Simulation summary

[PBEsol] indium monosulfide (space group Fm-3m), on the lattice of InSe: DOS near E_F (about ±0.2 eV) = 0.542 states/eV per atom
[PBEsol] Si8C5Ge3 (space group Pm): volume = 13.3 Å³ per atom
[MACE-MPA-0 (machine-learned potential)] NiSi2 (space group Fm-3m), +2.4% uniaxial strain along [001]: lowest zone-centre optic mode frequency (negative when imaginary) = 248.9 1/cm
[PBEsol] In3AsSb2 (space group P3m1), +1.5% biaxial strain in the (0001) plane: relative change in the (0001) interplanar spacing = -0.938 %
[PBE] K2CaC2O6 (space group R-3m): lowest zone-centre optic mode frequency (negative when imaginary) = 53.01 1/cm, mean electronic dielectric constant ε_∞ = 2.519, directionally averaged long-wavelength refractive index = 1.587, Δn (n_e − n_o) = -0.177 [expt.: refractive index 1.453 (at 589 nm, along c)]
[PBEsol] SnGe2SiO8 (space group P3m1) (remark: without LO-TO splitting): highest-frequency Γ mode without LO–TO splitting = 1129 1/cm
[SevenNet-0 (machine-learned potential)] NiAlCo (space group P3m1): Hill-averaged shear modulus G_H = 57.73 GPa, E_VRH = 154.8 GPa, elastic constant C11 = 265.8 GPa, elastic constant C12 = 136.7 GPa, elastic constant C13 = 97.68 GPa, elastic constant C33 = 262.2 GPa
[PET-OMat-S (machine-learned potential)] hcp cobalt: volume = 10.8 Å³ per atom [expt.: volume 11.08 Å³/atom (diffraction)]
[PET-MAD-S 1.6 (machine-learned potential)] Na4SbTaAs4 (space group I222): volume = 28.1 Å³ per atom
[PBEsol] Mg2HgZnO4 (space group P4/mmm), +1% biaxial strain in the (100) plane: DOS near E_F (about ±0.2 eV) = 0.098 states/eV per atom, ΔE vs. the undeformed cell = 0.601 meV per atom, average in-plane stress (tensile positive) = 1.256 GPa
[PET-OMat-S (machine-learned potential)] MnSiN2 (space group Pna21), +0.5% biaxial strain in the (010) plane: ΔE vs. the undeformed cell = 0.507 meV per atom, average in-plane stress (tensile positive) = 1.480 GPa
[PET-OMat-S (machine-learned potential)] BTaC2 (space group P6_3mc): volume = 10.8 Å³ per atom
[PBEsol+D3] KLaSn2O6 (space group P4/mmm), +1.6% biaxial strain in the (100) plane, other dimensions held: theoretical lowest direct bandgap = 1.414 eV
[PBE0@PBE] BaLi2SnSe4 (space group P-42c): theoretical bandgap = 2.19 eV [expt.: BaLi2SnSe4 (tetragonal, I-42m): band gap 2.18 eV]
[MEAM (force field)] MnFe2Co2Ni7 (space group Pmmm), -2% biaxial strain in the (001) plane: volume = 11.0 Å³ per atom
[PET-OMat-S (machine-learned potential)] MnNiCo2 (space group P4mm): formation energy = 0.01 eV per atom